IrPtAl<sub>2</sub> in R-3m, superlattice with 4/4 periodicity by PBEsol → volume per atom 13.9 Å³/atom
BiSeI in P6<sub>3</sub>mc by r²SCAN+D3(BJ) → volume per atom 34.8 Å³/atom; vs experiment: BiSeI (Pnma): volume 32.34 Å³/atom (293 K, diffraction)
SrCaAg<sub>2</sub>P<sub>2</sub> in P-3m1 by HSE06 → volume per atom 22.2 Å³/atom
Ba<sub>3</sub>PtPd<sub>4</sub>Au<sub>4</sub> in P2, superlattice with 2/2 periodicity by HSE06 → volume per atom 21.7 Å³/atom
chalcopyrite AgAlS2 in I-42d by PBEsol (remark: doubtful: two programs disagree under PBEsol) → volume per atom 20.7 Å³/atom; vs experiment: volume 20.80 Å³/atom (diffraction)
zircon-type DyAsO<sub>4</sub> by MACE-MPA-0 (machine-learned potential) → volume per atom 13.6 Å³/atom; vs experiment: volume 13.10 Å³/atom (diffraction)
L10 CoNi, superlattice with 1/1 periodicity by PBEsol → volume per atom 10.4 Å³/atom
Fe<sub>2</sub>CoNi<sub>4</sub>W in P4/mmm, superlattice with 2/2 periodicity by PBEsol → volume per atom 11.0 Å³/atom
LaYMgGa in P4mm by r²SCAN → volume per atom 27.0 Å³/atom
rhombohedral Sn4SSeTe2 in R-3m by PBEsol → volume per atom 27.8 Å³/atom
In<sub>4</sub>Bi in P-3m1 by r²SCAN (remark: doubtful: differences from other cells or methods may come from unequal k-meshes, smearings or other settings) → volume per atom 27.9 Å³/atom
YNi<sub>2</sub>SiGe in P4/nmm, superlattice with 1/1 periodicity by HSE12s → volume per atom 15.1 Å³/atom
SrCu<sub>2</sub>O<sub>2</sub> in I4<sub>1</sub>/amd by rigid-ion Morse (force field) (remark: doubtful: it relaxed to a cell whose proportions differ from the given one's by over 8%) → volume per atom 13.7 Å³/atom
CaCuSb in F-43m by r²SCAN+D4 → volume per atom 22.7 Å³/atom; vs experiment: CaCuSb (P63/mmc): volume 23.29 Å³/atom (diffraction)
antiperovskite Sc<sub>3</sub>InN by MACE-MPA-0 (machine-learned potential) → volume per atom 17.9 Å³/atom; vs experiment: volume 17.60 Å³/atom (diffraction)
NaAgCdSeS in P3m1, 1 + 1 superlattice by HSE06 → volume per atom 23.3 Å³/atom
Sr2RuNbO6 in Fm-3m by r²SCAN → volume per atom 12.6 Å³/atom
V<sub>2</sub>CrAl in P4<sub>2</sub>/mmc by r²SCAN → volume per atom 13.0 Å³/atom
BaGaSb in P3m1 by PBEsol → volume per atom 31.1 Å³/atom
Sc<sub>2</sub>C<sub>3</sub>N<sub>6</sub> in C2/m by r²SCAN → volume per atom 11.0 Å³/atom
NbVCrAl in Ama2 by r²SCAN → volume per atom 14.4 Å³/atom
AlGaSe<sub>3</sub> in Pmm2, superlattice with 1/1 periodicity by HSE06 → volume per atom 25.6 Å³/atom
PdRu in P-3m1, superlattice with 4/4 periodicity by PBEsol → volume per atom 13.9 Å³/atom
rock-salt TaC in Fm-3m by PBEsol → volume per atom 10.9 Å³/atom; vs experiment: volume 11.04 Å³/atom (diffraction)